Crystal, Space group, System, Method, Remark, Result, expt.
AgYS2, R-3m, no spin, r2SCAN+rVV10, -, volume per atom 21 Å³/atom, -
intermetallic PrOs₂, Fd3̄m, -, DFT (PBE), 4f moments left out, net magnetization 0.0 μB/atom, PrOs2 (P63/mmc): saturation moment per atom 0.487 μB
copper iron chromium oxide Cu₅Fe₂Cr₃O₁₀, C2/m, -, r2SCAN+U, -, enthalpy of formation -1.6 eV atom⁻¹, -
sodium tetrachloromercurate, Imma, -, r2SCAN meta-GGA, -, enthalpy of formation -1.5 eV atom⁻¹, -
Ni7Pt2Al7, R-3m, -, DFT (PBE), -, net magnetization 0.0 μB/atom, -
intermetallic CsRbAu₂, Fm3̄m, -, r2SCAN meta-GGA, -, volume per atom 37 Å³/atom, -
NaNi2VS4, P-42m, -, r2SCAN meta-GGA, the magnetic order is undecided, net magnetization 0.0 μB/atom, -
lithium neodymium sulfide LiNdS₂, R3̄m, -, DFT (PBE), -, shear modulus 22 GPa; elastic modulus 57 GPa, -
Sm₅Ge₃C, P6₃/mcm, -, r2SCAN meta-GGA, 4f levels left out, computed energy band gap 0.0 eV, -
nickel rhodium hydride Ni₄Rh₅H₃, Immm, -, r2SCAN meta-GGA, -, enthalpy of formation 0.1 eV atom⁻¹, -
NaTlSe3, Cmc21, -, r2SCAN+rVV10, -, volume per atom 27 Å³/atom, -
rutile PtO2, P42/mnm, -, r2SCAN+rVV10, -, volume per atom 11 Å³/atom, -
Ni(SCN)2, C2/m, -, r2SCAN+rVV10, -, maximum atomic magnetic moment μ_max 1.46 μ_B; spontaneous magnetization 0.00 T; min(E_non-FM) − E_FM -4 meV per magnetic atom, "ordered moment 1.75 μB (for Ni, at 1.5 K, by neutron diffraction, on a powder)"
K₂Al₂Sb₂O₇, P3̄m1, -, r2SCAN+rVV10, -, volume per atom 17 Å³/atom, "volume 17.00 Å³/atom (293 K, diffraction)"
beryllium arsenide, P4₂/nmc, -, diffusion Monte Carlo on cohesion (with LDA's fixed nodes), -, E_coh (DMC) 3.29 eV atom⁻¹, -
CoRhZn2, Fm-3m, -, DFT (PBEsol), -, calculated density 9.81 g/cc; DOS(E_F) 1.24 per eV per atom, -